{"compound": "InRuO4", "space_group": "P21/c, No. 14", "method": "r2SCAN", "volume [Å³/atom]": 12}
{"compound": "SrPt4P6", "space_group": "C2/c, No. 15", "method": "r2SCAN", "volume [Å³/atom]": 17}
{"compound": "YPS", "space_group": "Pnma, No. 62", "method": "r2SCAN", "volume [Å³/atom]": 20}
{"compound": "K2Pd3S4", "space_group": "Fddd", "method": "r2SCAN", "volume [Å³/atom]": 24}
{"compound": "Er3CuSiS7", "space_group": "P63, No. 173", "method": "r2SCAN", "volume [Å³/atom]": 20}
{"compound": "CaBiO3", "space_group": "R3, No. 146", "method": "r2SCAN", "volume [Å³/atom]": 15}
{"compound": "BaO", "space_group": "P63/mmc, No. 194", "method": "r2SCAN", "volume [Å³/atom]": 21}
{"compound": "RaCoF4", "space_group": "P21", "method": "r²SCAN+U", "volume [Å³/atom]": 15}
{"compound": "AgTeO4", "space_group": "P21/c, No. 14", "method": "r2SCAN", "volume [Å³/atom]": 12}
{"compound": "MgAu2O4", "space_group": "I41/a, No. 88", "method": "r2SCAN", "volume [Å³/atom]": 12}
{"compound": "perovskite RbMnF3", "space_group": "Pm-3m", "method": "r²SCAN+U", "volume [Å³/atom]": 15}
{"compound": "BaZnTe2O7", "space_group": "Ama2", "measured": "volume 14.12 Å³/atom (296 K, diffraction)", "method": "r2SCAN", "volume [Å³/atom]": 14}
{"compound": "CdGaPS", "space_group": "R3m, No. 160", "method": "r2SCAN", "volume [Å³/atom]": 22}
{"compound": "SrCa6O(PO4)4", "space_group": "R-3m, No. 166", "method": "r2SCAN", "volume [Å³/atom]": 13}
{"compound": "Ag2Ga2TeSe3", "space_group": "C2", "method": "r²SCAN+rVV10", "volume [Å³/atom]": 26}
{"compound": "orthorhombic CsAgCl2", "measured": "volume 29.84 Å³/atom (diffraction)", "method": "r²SCAN+rVV10", "volume [Å³/atom]": 29}